Computed values

With PBEsol, we obtain for Nb substituting for W (next to 6 Te) in W2STe3 (P-3m1) (8.33% Nb) (remark: doubtful) a net μ_spin per cell of 0.469 Bohr magnetons and a largest on-site spin moment of 0.096 Bohr magnetons.

With PBEsol, we obtain for half-Heusler TiNiGe (F-43m, no. 216) a bulk modulus B0 of 161 GPa.

Calculations on Zr4O4TeS3 (I4mm, no. 107) with MACE-MPA-0+D3(BJ) (machine-learned potential) (remark: doubtful: the cell and its end members may not have kept one structure) yield a ΔE_mix vs. P4/nmm ZrOTe and P4/nmm ZrOS of 78.41 meV per atom.

Calculations on Ta (Im-3m) with r2SCAN+SOC yield a volume of 18 Å^3/atom. In the lab, Ta (Im-3m) shows a volume of 18.06 Å³/atom (diffraction).

Calculations on a substitutional Ag impurity at the Cu site (Ag_Cu) in CaCu3Ir4O12 (Im-3, no. 204) (1 out of 6) with r2SCAN+rVV10 (remark: doubtful: it includes the strain energy of another functional's geometry) yield a ΔE_sub of 1.5 eV.

Calculations on Ba6FeCoC8 (P-1, no. 2) with HSE12 yield a calculated VBM–CBM gap of 0.0 eV.

With r²SCAN, we obtain for Ba8ZnHg3O12 (P1, no. 1) a volume of 19 Å^3/atom.

With r²SCAN, we obtain for the (001) surface of TiAl2 (I41/amd) (6.0 Å film) a vacuum work function of 4.3 eV.

With r²SCAN, we obtain for Y6Cu6InGe2 (C2/m, no. 12) a DOS near EF (about ±0.4 eV) of 0.577 states/eV per atom and a ΔE_mix vs. Cmmm Y2Cu2Ge and Cmmm Y2Cu2In of 2.166 meV per atom.

With LDA, we obtain for a neutral Cu vacancy in Cu3Al (P63/mmc) (24-atom cell, Al-rich) (remark: doubtful: it includes the strain energy of another functional's geometry) a formation energy of 1.2 eV.

With HSE06, we obtain for a neutral B antisite on the Ga site (B_Ga) in GaAl2BAs4 (Pmm2, no. 25) (supercell of 64 atoms) a calculated largest eigenvalue gap in the neighborhood of the Fermi level of 1.413 eV and a calculated highest occupied to lowest unoccupied eigenvalue gap of 1.413 eV.

With vdW-DF3-opt2, we obtain for Zr4NiPtGe2Si2 (Cm) a volume of 17 Å^3/atom.

With r2SCAN+SOC, we obtain for W3Mo3Al2 (Pmm2, no. 25) a DOS near EF (about ±0.4 eV) of 0.403 states/eV per atom.

With r²SCAN, we obtain for a substitutional Cs impurity at the Ba site (Cs_Ba) in Ba2IrPt3Ge4 (P-4m2, no. 115) (1 out of 8) (remark: doubtful: the cells may differ in a second way, such as a distortion that only some of them made, so their differences needn't come from the stated change) a lattice constant a of 4.403 Å, a cell length c of 11.01 Å, a mean distance between the dopant and its 16 nearest neighbours of 3.560 Å and a ΔV_atom/V_atom of 3.335 %.

Calculations on a neutral In antisite on the La site (In_La) (18-fold site) in La3Au8In3 (C2/m, no. 12) (28-atom cell, chemical potentials of the pure elements) with r²SCAN yield a formation energy of 2.7 eV.

Calculations on a film, in (110) orientation, of HfZr2Ag (thickness of about 9 Å, with substitution of the outermost Zr by Sc) with HISS yield a vacuum work function of 3.2 eV.

Calculations on a neutral In interstitial in InGaSSe (C2/m) (24-atom cell, from the pure elements) with rVV10 yield a formation energy of 1.9 eV.

With r²SCAN, we obtain for a substitutional Al impurity at the In site (Al_In) (12-fold site) in Sc3Rh2In4 (P-6, no. 174) (1 out of 12) a lattice constant a of 7.730 Å, a cell length c of 3.436 Å, a mean distance between the dopant and its 12 nearest neighbours of 3.022 Å and a ΔV_atom/V_atom of -1.046 %.

Calculations on a substitutional Cd impurity at the In site (Cd_In) (site 2 of 2) in IrIn8O8 (I4/mmm, no. 139) (1 out of 16) with r²SCAN yield a lattice constant a of 7.253 Å, a cell length c of 10.32 Å, a mean distance between the dopant and its 4 nearest neighbours of 2.259 Å and a ΔV_atom/V_atom of 0.513 %.

Calculations on the neutral Zn self-interstitial (Zn_i) in CdZnIn4O8 (C2/m, no. 12) (28-atom cell, chemical potentials of the pure elements) with HSE06 (remark: doubtful: it includes the strain energy of another functional's geometry) yield a formation energy of 2.5 eV.

With BLYP, we obtain for Ba2CuAuO4 (P4/mmm, no. 123) a DOS near EF (about ±0.4 eV) of 0.734 states/eV per atom and a largest on-site spin moment of 0.000 Bohr magnetons.

Calculations on NbV2Ga2 (P4/mbm, no. 127) with HSE06 yield a DOS near EF (about ±0.4 eV) of 0.402 states/eV per atom.

With r2SCAN+SOC, we obtain for neutral H in an interstitial position (H_i) in La5CSe4 (I4, no. 79) (supercell of 40 atoms) a DOS near EF (about ±0.4 eV) of 0.462 states/eV per atom.

With rev-vdW-DF2, we obtain for a substitutional Ru impurity at the Nb site (Ru_Nb) (next to 2 Au and 12 Nb) in Nb3Au2 (I4/mmm, no. 139) (1 out of 15) (remark: doubtful: it includes the strain energy of another functional's geometry) a ΔE_sub of 0.2 eV.